Computed values

compound & space group & system & method & average volume per atom [A^3/atom] & experimental value \\
\hline
ordered CdS$_{0.5}$Te$_{0.5}$ & P-4m2, tetragonal & +1.5% (110) biaxial strain & r2SCAN & 30 & - \\
Si (elemental silicon) & Pm-3m, cubic & at a pressure of 10 GPa & MACE-MPA-0 (machine-learned potential) & 15 & Si (Fd-3m) at ambient pressure: volume = 20.02 Å³/atom (298 K, diffraction) \\
fluorite-type lanthanum dihydride & - & - & PBE & 15 & volume = 15.00 Å³/atom (diffraction) \\
Dy$_{3}$Zr$_{7}$Cr$_{3}$As$_{3}$ & P-62m, hexagonal & - & PBE & 21 & - \\